1. YScO3 (P63/mmc): DFT (PBEsol) mean atomic volume 13 Å³/atom
2. bismuth bromide (P6322): PET-OMat-S+D3(BJ) (machine-learned potential) mean atomic volume 33 Å³/atom [observed: BiBr3 (C2/m): volume 36.37 Å³/atom (diffraction)]
3. SrMgNb2O6 (P4/mmm): DFT (PBEsol) mean atomic volume 13 Å³/atom
4. Cs2AuInBr6 (Fm-3m): PET-OMat-S (machine-learned potential) mean atomic volume 35 Å³/atom
5. Sc2Ge2Te5 (P-3m1), +1% biaxial strain in the (0001) plane: rev-vdW-DF2 mean atomic volume 29 Å³/atom
6. SnSi7 (I-42m): DFT (PBEsol) mean atomic volume 22 Å³/atom
7. Cu2Ti3TeP6O24 (R3), -1.5% biaxial strain in the (0001) plane: PET-MAD-S 1.6+D3(BJ) (machine-learned potential) mean atomic volume 12 Å³/atom
8. PtHgSe2 (C2/m): PET-MAD-S 1.6 (machine-learned potential) (remark: doubtful: it relaxed to a cell whose proportions differ from the given one's by over 8%) mean atomic volume 24 Å³/atom
9. Ge2Si3 (Cm), at 1 GPa: MACE-MPA-0 (machine-learned potential) mean atomic volume 21 Å³/atom
10. MgCu4S5 (I-4): r2SCAN meta-GGA mean atomic volume 18 Å³/atom
11. TaIrCo2 (P4/mmm): PET-OMat-S (machine-learned potential) mean atomic volume 13 Å³/atom
12. SnMgO2 (P4/nmm): rev-vdW-DF2 mean atomic volume 14 Å³/atom
13. BaPbTi2O6 (Amm2): r²SCAN+rVV10 mean atomic volume 13 Å³/atom
14. tetragonal perovskite barium titanate, -1% uniaxial strain along [100]: r2SCAN meta-GGA mean atomic volume 13 Å³/atom [observed: unstrained BaTiO3 (P4mm): volume 12.81 Å³/atom (298 K, diffraction)]
15. AlCdInO4 (R3m): SevenNet-0 (machine-learned potential) mean atomic volume 13 Å³/atom
16. Co3PdSi4 (R3), at 4 GPa: DFT (PBEsol) mean atomic volume 11 Å³/atom
17. ScSbTe3 (Immm), at 4 GPa: DFT (PBE) mean atomic volume 28 Å³/atom
18. GaAl7N8 (Cmmm): DFT (PBEsol) mean atomic volume 8 Å³/atom
19. GeSnO4 (P321): r2SCAN meta-GGA mean atomic volume 20 Å³/atom
20. SnSi3O8 (Fmm2): rigid-ion Morse (force field) mean atomic volume 20 Å³/atom
21. YTaFe4 (P-6m2), spins ferromagnetic: DFT (PBE) mean atomic volume 15 Å³/atom
22. In4N3P (P3m1): GFN1-xTB (tight binding) mean atomic volume 20 Å³/atom
23. Cu (Im-3m): DFT-LDA mean atomic volume 11 Å³/atom [observed: Cu (Fm-3m): volume 11.81 Å³/atom (diffraction)]
24. Nb5MoC3As3 (P3m1): DFT (PBE) mean atomic volume 14 Å³/atom